Computed values

At the PET-MAD-S 1.6+D3(BJ) (machine-learned potential) level, Sn2SSe3 (P-3m1, trigonal) (ordered P-3m1 structure with 25% unlike-atom pairs) shows a volume of 25.2 Å³ per atom. Experimentally, ZrAg (P4/nmm) has a volume of 19.85 Å³/atom (diffraction). At the EAM (force field) level, gamma-CuTi-type ZrAg (remark: doubtful: it relaxed to a cell whose proportions differ from the given one's by over 8%) shows a volume of 20.4 Å³ per atom. At the PET-OMat-S (machine-learned potential) level, Na9Ga4 (Cmcm, orthorhombic) (-3% (001) biaxial strain) shows a volume of 25.6 Å³ per atom. According to DFT (PBEsol), GaAlAs2 (P-4m2, tetragonal) has a volume of 22.8 Å³ per atom. At the DFT (PBEsol) level, MnFeAlAs (P2_1, monoclinic) shows a volume of 12.5 Å³ per atom. At the DFT (PBE) level, Ge3SnO8 (C2/m, monoclinic) shows a volume of 10.4 Å³ per atom. Experimentally, Zn (P63/mmc) has a volume of 15.21 Å³/atom (diffraction). According to revPBE, zinc (Zn) (Fm-3m, cubic) has a volume of 15.5 Å³ per atom. At the DFT (PBE) level, Zn2PbSn (Pm, monoclinic) shows a volume of 23.1 Å³ per atom. According to SCAN, InY2AlN4 (P-4m2, tetragonal) has a volume of 14.9 Å³ per atom. As measured, LiAg2Al (Fm-3m) has a volume of 15.74 Å³/atom (diffraction). At the PET-MAD-S 1.6 (machine-learned potential) level, LiAg2Al (Pm-3m, cubic) shows a volume of 15.6 Å³ per atom. At the PET-MAD-S 1.6 (machine-learned potential) level, beta-lithium arsenate shows a volume of 10.3 Å³ per atom. When unstrained Al2O3 (R-3c) is measured, the volume is 8.50 Å³/atom (diffraction). At the PET-MAD-S 1.6 (machine-learned potential) level, Al2O3 (R3m) (+1.5% uniaxial strain along [11-20]) shows a volume of 9.1 Å³ per atom. At the DFT (PBE) level, SbAgSn2Al2 (P-6m2, hexagonal) (under 1.5 GPa pressure) shows a volume of 22.5 Å³ per atom. According to PBE+D3(BJ), TaWSe2Te2 (P3m1, trigonal) has a volume of 22.5 Å³ per atom. Experiment gives unstrained RuAl (Pm-3m) a volume of 13.39 Å³/atom (diffraction). At the DFT (LDA) level, B2 ruthenium aluminide (Pm-3m, cubic) (-4.5% [001] uniaxial strain) shows a volume of 12.8 Å³ per atom. At the rVV10 level, GeBiSb3Te7 (P3m1, trigonal) shows a volume of 33.5 Å³ per atom.